Calculated properties

Crystal; Symmetry; Theory; Density of electronic states g(E) within roughly 0.2 eV on either side of the Fermi level [states/eV per atom]; DOS spin polarization near E_F [%]; Largest local spin magnetic moment μ_spin [Bohr magnetons]; expt.
Nd2CuO4; I4/mmm; DFT (LDA); 3.008; 97.51; 2.836; ordered moment 1.3 μB (for Nd, roughly, at 0.4 K, by neutron scattering, on a single crystal)